Crystal, Space group, System, Theory, Remark, Result, experiment
AuPd2, Immm, -, DFT (PBEsol), without LO-TO splitting, ω_max(Γ) 182 cm-1, -
N1 O2, "P-1, triclinic", at 8 GPa, r²SCAN+D3(BJ), -, volume per atom 9.8 A^3/atom, "N1 O2 (P21/c) at ambient pressure: volume = 13.54 Å³/atom (228 K, diffraction)"
O3 Sc1 Y1, "P21/m, monoclinic", -, r2SCAN meta-GGA, -, volume per atom 13.2 A^3/atom, -
Mo2Co3Cu, P-6m2, -, r²SCAN-L, -, electronic DOS in a window of about ±0.2 eV centered on the Fermi energy 0.960 states/eV per atom; spin polarisation in the vicinity of the Fermi level -17.94 %; maximum site-projected spin moment 1.306 Bohr magnetons, -
SrMgPO4F, C2/c, -, HSE06 hybrid DFT, -, formation energy -3.09 eV/atom, -
Sc4Zr2In2ON, I4/mmm, -, HSE06 hybrid DFT, -, bulk modulus K 120 GPa, -
Ga4 N5 Y1, "I4/m, tetragonal", on the lattice of ScGa4N5, r2SCAN meta-GGA, without LO-TO splitting, ω_max(Γ) 732 cm-1, -
Ta3Nb4, I4/mmm, -0.8% biaxial strain in the (001) plane, HISS+SOC, -, volume per atom 17.8 A^3/atom, -
As4SOSe4, Cm, -, MACE-MPA-0+D3(BJ) (machine-learned potential), -, maximum zone-centre phonon frequency ω_max of the modelled cell 547.4 cm-1, -
ordered Ta0.5Nb0.5Co3, "Fm-3m, cubic", +1% biaxial strain in the (110) plane, HSE06 hybrid DFT, -, theoretical energy band gap 0.00 eV, -
Hf5 Se1, "C2/m, monoclinic", -, r2SCAN meta-GGA, without LO-TO splitting, ω_max(Γ) 165 cm-1, -
Hg5SSeTe3, R3m, "+2% uniaxial strain along [0001], other dimensions held", HSE12, -, theoretical energy band gap 0.00 eV, -
Al1 Bi3 Ga2 H3 Rb3, "R3, rhombohedral", -, DFT (PBEsol), -, formation energy -0.26 eV/atom, -
In2 N5 Sc2 Y1, "R-3m, rhombohedral", -0.75% biaxial strain in the (0001) plane, PET-OMAD-S+D3(BJ) (machine-learned potential), -, strain energy 1.777 meV per atom; mean in-plane stress σ∥ (positive = tensile) -3.183 GPa, -
ordered ScSi1.5Ge0.5, "R-3m, rhombohedral", -, HSE06 hybrid DFT, -, electronic DOS in a window of about ±0.2 eV centered on the Fermi energy 0.621 states/eV per atom, -
Bi1 Ca4 N1 Te1, "Cmcm, orthorhombic", -, DFT-LDA, -, theoretical energy band gap 0.43 eV, -
Ag1 F6 Ga1 Rb2, "P-3m1, trigonal", -, r2SCAN meta-GGA, -, lowest optical-branch frequency at the BZ center (negative for an imaginary mode) 48.38 cm-1; average high-frequency dielectric constant 2.049; n∞ (orientational average) 1.431; optical birefringence (extraordinary minus ordinary) 0.041, -
Al3 Co6 Cr1 V2, "Immm, orthorhombic", -, r²SCAN+rVV10, -, volume per atom 11.5 A^3/atom, -
Cl1 I1 Pb1, "Pnma, orthorhombic", -, GW (G0W0 from r²SCAN), -, theoretical energy band gap 3.62 eV, -
Sr2N2Cl, C2/c, "-3% biaxial strain in the (001) plane, other dimensions held", MACE-MPA-0 (machine-learned potential), -, strain energy 13.72 meV per atom; mean in-plane stress σ∥ (positive = tensile) -3.942 GPa, -
O2 S1 Sm2, "P-3m1, trigonal", -, MACE-MPA-0 (machine-learned potential), without LO-TO splitting, ω_max(Γ) 419 cm-1, -
Te1 Zn1, -, -, r2SCAN meta-GGA, -, "lattice thermal conductivity at 300 K, averaged over x, y and z 21.55 W/(m K); orientation-averaged phonon thermal conductivity at 300 K for isotopically pure material 22.61 W/(m K)", thermal conductivity = 18 W/(m K) (300 K)
N3 Sc1 Zr2, "Immm, orthorhombic", -, rSCAN, -, electronic DOS in a window of about ±0.2 eV centered on the Fermi energy 0.257 states/eV per atom, -
Bi1 In2 Sb1 Te4, "P2/m, monoclinic", -, PET-OMAD-S (machine-learned potential), -, formation energy -0.20 eV/atom, -